First-principles data

Crystal  Symmetry  System  Theory  Result  experimental value
Sc4S3  Cmmm  -1.5% biaxial strain in the (001) plane  r²SCAN  longest distance from S to its first shell of neighbours 2.567 Å; strain normal to the (001) plane 1.134 %  -
PtTa  Pm-3m  on the lattice of TaCo  HSE06  calculated band gap 0.0 eV  unstrained PtTa (phase not stated): band gap = 0 eV (a metal, no gap)
HgNaTe  C2/m  -  r²SCAN  hole mass (harmonic mean over directions) 0.481 m_e; shear modulus (Hill average) 4.85 GPa; Young's modulus (Hill average) 12.76 GPa; Poisson's ratio (Hill average) 0.317; longitudinal speed of sound in a polycrystal 1.764 km/s  -
FeCoPd4Cu10  C2/m  -  r²SCAN  density of states within about 0.4 eV of the Fermi level 0.517 states/eV per atom; spin polarisation near the Fermi level -35.33 %; largest spin moment on one atom 3.135 μB  -
BaVAsO6  P312  -  r²SCAN  volume 14 Å³ per atom  -
FeMnSi4  P4/mmm  -  EV93  net magnetic moment 0.1 μB per atom  -
Ir2YP2  P4/nmm  -  HSE06  density of states within about 0.2 eV of the Fermi level 0.256 states/eV per atom  -
CO2  Pbcn  -2.25% biaxial strain in the (100) plane  rVV10  mean electron effective mass 0.71 electron masses  -
AlNiMn6  Pm-3  -  GGA-PBEsol  density of states within about 0.2 eV of the Fermi level 1.481 states/eV per atom; spin polarisation near the Fermi level 26.84 %; largest spin moment on one atom 0.281 μB  -
Al2In4N5Sb  P3m1  -  HSE06  density of states within about 0.4 eV of the Fermi level 0.088 states/eV per atom  -
Ti2NbS2Se4  P3m1  -  SOGGA  density of states within about 0.2 eV of the Fermi level 0.495 states/eV per atom  -
BiNiNb2  P2_1/m  +1% biaxial strain in the (010) plane, other dimensions held  HSE06  density of states within about 0.2 eV of the Fermi level 0.536 states/eV per atom; energy relative to the unstrained cell 3.222 meV/atom; mean in-plane stress, positive in tension 2.732 GPa  -
Cs2ScRuO6  Fm-3m  -  MACE-MPA-0 (machine-learned potential)  longitudinal speed of sound in a polycrystal 5.682 km/s; transverse speed of sound in a polycrystal 3.074 km/s; elastic Debye temperature 419.9 K  -
BSiSbN4  R3  -  HSE06  calculated band gap 4.0 eV  -
Ge2SeTe  -  sheet  LDA  calculated band gap 0.5 eV  -
MnB4  Pnnm  +0.75% uniaxial strain along [001]  GGA-PBEsol  volume 7 Å³ per atom  unstrained MnB4 (C2/m): volume = 7.33 Å³/atom (diffraction)
Sn2ZrS2Se4  Cm  -  HSE06+D3  calculated smallest direct gap 1.552 eV  -
ordered Ga2BiAs0.75Sb0.25  P3m1  -  PET-OMAD-S (machine-learned potential)  lowest optical phonon at the zone centre (negative if imaginary) 16.02 cm⁻¹  -
SnMg2O3  P2/m  -  rSCAN  reflectance at 589 nm 21.44 %; refractive index at 589 nm 2.642; extinction coefficient at 589 nm 0.433; refractive index at 193 nm 1.944; extinction coefficient at 193 nm 1.012  -
ordered ZnS0.6Se0.4  R3m  -2.25% uniaxial strain along [0001], other dimensions held  vdW-DF2  mean electron effective mass 0.12 electron masses  -
Sc3NiZn2  P-3m1  at 6 GPa  HSE06  density of states within about 0.2 eV of the Fermi level 0.451 states/eV per atom  -
ordered Mg0.5Zn0.5S0.875Se0.125  P3m1  -1.5% biaxial strain in the (10-10) plane  HSE06  volume 21 Å³ per atom  -
Co4Fe4N  I4/mmm  +1.2% shear strain between [110] and [001]  LDA  net magnetic moment 1.7 μB per atom  -
MnP-type NiSi  Pnma  +3.6% shear strain between [001] and [100]  PET-OMAD-S (machine-learned potential)  energy relative to the unstrained cell 5.992 meV/atom; shear stress 4.524 GPa  -